{"compound": "cubic Mn3WO6", "space_group": "Pa-3", "method": "r2SCAN+U", "magnetization M [Bohr magnetons per atom]": 0.00}
{"compound": "tetragonal CaFeCoAl2", "space_group": "I-4m2", "method": "r²SCAN", "cell volume per atom [A^3/atom]": 17.2}
{"compound": "tetragonal Co3SnSi", "space_group": "P4/nmm", "method": "r²SCAN", "E_form [eV atom⁻¹]": -0.12}
{"compound": "β-Bi2O3", "system": "(101) facet", "method": "r²SCAN", "valence band maximum below the vacuum level [eV]": 5.00}
{"compound": "monoclinic Ta3C", "space_group": "C2/m", "method": "r²SCAN", "magnetization M [Bohr magnetons per atom]": 0.00}
{"compound": "Mn2ZrO6", "space_group": "P42/mnm", "method": "r²SCAN", "B0 [GPa]": 231}
{"compound": "cubic Fe4Rh3Pd", "space_group": "Im-3m", "method": "r²SCAN", "largest atomic magnetic moment [μ_B]": 3.38, "μ_0M_s [T]": 1.77, "absolute value of the spin polarization at EF [%]": 82, "magnetic energy difference ΔE = E_other − EFM (lowest-energy other order) [meV per magnetic atom]": 35.9}
{"compound": "tetragonal LaCoC", "space_group": "P42/mmc", "method": "r²SCAN", "modulus of rigidity [GPa]": 48, "Young's modulus (Y) [GPa]": 127}
{"compound": "orthorhombic Y2MoN4", "space_group": "Imma", "method": "r²SCAN", "calculated band-gap energy [eV]": 1.57}
{"compound": "monoclinic Fe11Ti4O20", "space_group": "C2/c", "method": "r2SCAN+U", "calculated density [g/cm3]": 4.83, "E_hull (compound itself excluded from the hull) [meV/atom]": 14}
{"compound": "Zr2FePt", "space_group": "Pmma", "method": "r²SCAN", "calculated band-gap energy [eV]": 0.00}
{"compound": "orthorhombic TmSc3O6", "space_group": "Ibca", "method": "r²SCAN", "calculated density [g/cm3]": 5.35, "E_hull (compound itself excluded from the hull) [meV/atom]": 15}
{"compound": "D03 Fe3Ga", "system": "compare: structure", "method": "PBEsol against the same structure relaxed again", "ΔE (PBEsol) with respect to the trial's reported lower-lying structure [meV/atom]": 18}
{"compound": "monoclinic AgAsSe3", "space_group": "P21/c", "system": "non-spin-polarized", "method": "r2SCAN+rVV10", "calculated smallest direct gap [eV]": 0.55}
{"compound": "monoclinic Ca5Fe6O14", "space_group": "Cm", "method": "r2SCAN, by a search for non-collinear orders", "M_tot (noncollinear) [μB per formula unit]": 0.00}
{"compound": "rhombohedral Y2Co3Zn14", "space_group": "R-3m", "method": "r²SCAN", "cell volume per atom [A^3/atom]": 14.9}
{"compound": "triclinic ScGaSiO5", "space_group": "P-1", "method": "r²SCAN", "calculated band-gap energy [eV]": 3.40}
{"compound": "SnGe", "space_group": "P21/m", "system": "start: HSE06", "method": "G0W0 from HSE06 with spin-orbit coupling", "energy margin of the topological classification (G0W0) [eV]": 0.64, "E_inv (G0W0, negative for inverted bands) [eV]": -0.64, "lasting inversion energy from one-shot GW [eV]": -0.64}
{"compound": "monoclinic Ba2RuO6", "space_group": "Cm", "method": "r²SCAN", "cell volume per atom [A^3/atom]": 15.1}
{"compound": "orthorhombic Ni3PdSb3", "space_group": "Pbcm", "method": "r2SCAN+rVV10", "calculated density [g/cm3]": 9.31, "E_hull (compound itself excluded from the hull) [meV/atom]": 90, "E_coh [eV atom⁻¹]": 4.14, "density of states at the Fermi level [per eV per atom]": 0.60}
{"compound": "orthorhombic Be2SiO4", "space_group": "Pnnm", "method": "r²SCAN", "cell volume per atom [A^3/atom]": 7.3, "measured": "Be2SiO4 (R-3): volume = 8.82 Å³/atom (diffraction)"}
{"compound": "trigonal ZnGa2SiN4", "space_group": "P3m1", "method": "r²SCAN", "E_form [eV atom⁻¹]": -0.57}
{"compound": "orthorhombic Ag2SiO3", "space_group": "P212121", "method": "r²SCAN", "E_form [eV atom⁻¹]": -1.58}
{"compound": "monoclinic Ba3Y2P4", "space_group": "C2/c", "method": "r²SCAN", "calculated density [g/cm3]": 3.93, "E_hull (compound itself excluded from the hull) [meV/atom]": 119, "E_coh [eV atom⁻¹]": 4.50}